Calculated properties

compound  space group  experimental value  theory  remark  result
Zr5CrN6  C2/m  -  r²SCAN  not the ground state  density 7.059 g/cm³; avg. NN distance rNN 2.208 angstrom; cell parameter a 5.551 angstrom; lattice parameter b 9.624 angstrom; c-axis length 5.539 angstrom; cell angle beta (conventional cell) 109.7 deg
LiInC  No. 194  -  LDA (VWN)  -  calculated smallest valence-to-conduction band gap at the same k-point 0.355 eV
MnFe2Ni5  Cmmm  -  GGA-PBEsol  -  cell volume per atom 11 Å³ per atom
Sb2S3  Fddd  Sb2S3 (Pnma): volume 24.41 Å³/atom (diffraction)  GGA-PBEsol  -  cell volume per atom 26 Å³ per atom